Simulation summary

DFT-r2SCAN run on BiSn2Ba6 in P-62m, No. 189 finished: E_form = -0.8 eV atom⁻¹
DFT-r2SCAN run on KBe2C2O6F in R3, No. 146 finished: mass per unit volume = 2.41 g/cm³, energy above the convex hull of competing phases = 65 meV/atom, atomization energy per atom = 5.64 eV atom⁻¹
r2SCAN+rVV10 run on Na2S in P63mc finished: E_form = -1.2 eV atom⁻¹; vs measured: Na2S (Fm-3m): formation enthalpy = -365 kJ/mol (298 K, thermochemical tables)
isotropic Eliashberg theory in r2SCAN run on RhSr2LiH6 in Fm-3m, No. 225 finished: r2SCAN superconducting transition temperature from isotropic Eliashberg theory = 2.0 K
r2SCAN+rVV10 run on Hf2N2Se in P63/mmc, No. 194 finished: net magnetic moment μ = 0.0 μB/atom
r2SCAN+rVV10, averaged at 300 K run on GaSr3N3 in P63/m, No. 176 finished: average effective mass of holes = 1.76 m_e
DFT-r2SCAN run on Ag2HgI4 in P21 finished: E_form = -0.3 eV atom⁻¹
r2SCAN+rVV10 run on BaCl3 in P63/mmc, No. 194 finished: cell volume per atom = 26 Å3/atom
r2SCAN+U run on Al2CoLiO5 in P2/m, No. 10 finished: mass per unit volume = 3.81 g/cm³, energy above the convex hull of competing phases = 189 meV/atom
DFT-r2SCAN run on TaHgCsTe4 in I-4, No. 82 finished: net magnetic moment μ = 0.0 μB/atom
DFT-r2SCAN run on NiSrP in P63/mmc, No. 194 finished: mass per unit volume = 4.95 g/cm³, energy above the convex hull of competing phases = 52 meV/atom, atomization energy per atom = 4.23 eV atom⁻¹, total DOS at the Fermi energy = 0.56 per eV per atom
DFT-r2SCAN run on SnCuSc in P63mc, No. 186 finished: bulk modulus B = 93 GPa
a learned potential, on a structure that the potential relaxed and DFT didn't run on OsHfSi in Pnma, No. 62 finished: MLIP-relaxed volume (no DFT relaxation) = 15.75 Å3/atom, MLFF formation energy E_form of the MLFF-optimised structure without DFT re-optimisation = -0.863 eV atom⁻¹, MLP-predicted formation energy with respect to competing phases for a structure relaxed by the MLP only, without DFT = 9 meV/atom
DD-r2SCANH with spin-orbit coupling run on CeBaO3 in Imma, No. 74 finished: DD-r2SCANH minimum direct gap minus fundamental gap = 0.00 eV
DFT-r2SCAN run on SnMgK2S4 in P2/m, No. 10 finished: electron density-of-states effective mass = 0.54 m_e, minimum directional electron effective mass = 0.30 m_e, heaviest principal electron mass = 0.65 m_e, splitting between the lowest and next conduction bands at the conduction band minimum = 3.20 eV, hole DOS mass = 3.54 m_e, hole effective mass in the lightest direction = 0.54 m_e
DFT-r2SCAN run on spinel Hf2CuS4 finished: E_form = -1.5 eV atom⁻¹
r2SCAN+rVV10 run on CaSrSi in Pnma, No. 62 finished: net magnetic moment μ = 0.0 μB/atom
r2SCAN+rVV10 run on Hg2GeTe4 in I-4, No. 82 finished: cell volume per atom = 33 Å3/atom
r2SCAN, from the optical spectrum run on AlHg2Li2 in R-3m, No. 166 finished: free-carrier plasma energy = 6.61 eV
PBEsol, harmonic run on SnAu2Y2 in P42/mnm, No. 136 finished: softest optical mode frequency at q = 0 in GGA-PBEsol (negative if unstable) = 42 cm-1, GGA-PBEsol frequency of the top Gamma-point phonon excluding the LO shift = 191 cm-1, lowest phonon frequency at cell-doubling q-points (PBEsol, negative if imaginary) = 36 cm-1, GGA-PBEsol frequency of the leading phonon instability (negative, 0 if absent) = 0 cm-1, ω_max (PBEsol phonons) = 191 cm-1, PBEsol mean phonon frequency ⟨ω⟩ = 104 cm-1
DFT-r2SCAN run on Cu2Ca2SrN3 in I4/mmm, No. 139 (remark: the magnetic order is undecided) finished: net magnetic moment μ = 0.0 μB/atom
DFT-r2SCAN run on zavaritskite (BiOF) finished: E_form = -1.9 eV atom⁻¹
DFT-r2SCAN run on Tl5Se3 in I4/mcm, No. 140 finished: E_form = -0.4 eV atom⁻¹
r2SCAN+rVV10 run on Sr3RuC4N4 in R3m, No. 160 finished: E_form = -0.6 eV atom⁻¹
linear response in PBEsol run on Rh4AcNa in F-43m, No. 216 finished: λep = 3.12
DFT-r2SCAN run on Pd2As in Fm-3m, No. 225 finished: solar absorption efficiency of a flat surface = 35 %, plasmonic quality factor −ε1/ε2 at 800 nm = 1.64, reflectance R at λ = 800 nm = 77 %, visible light transmittance of a film 10 nm thick = 52 %, polarization contrast in reflectance at 800 nm = 0 points
r2SCAN+rVV10 run on PbBiAs in P-3m1 finished: mass per unit volume = 9.03 g/cm³, energy above the convex hull of competing phases = 14 meV/atom, atomization energy per atom = 2.96 eV atom⁻¹, total DOS at the Fermi energy = 0.174 per eV per atom
DFT-r2SCAN run on TcSeS in F-43m, No. 216 finished: net magnetic moment μ = 0.0 μB/atom
r2SCAN+rVV10 run on PtTl2Cl6 in Fm-3m, No. 225 finished: computed smallest valence-to-conduction band separation at the same k-point = 1.72 eV
a calculation of effective masses (r2SCAN on HSE06's structure, without spin-orbit coupling) run on BaKSb in P-62m, No. 189 finished: average effective mass of holes = 0.508 m_e, electron density-of-states effective mass = 0.372 m_e, minimum directional electron effective mass = 0.179 m_e, heaviest principal electron mass = 0.611 m_e, splitting between the lowest and next conduction bands at the conduction band minimum = 0.74 eV, hole DOS mass = 0.932 m_e
DFT-r2SCAN run on VO2F in P1 finished: static εr = 20
Boltzmann equation in r2SCAN run on VLi3O4 in P-43m, No. 215, temperature: 300 finished: orientationally averaged κ_lat at 300 K from r2SCAN = 19.3 W m-1 K-1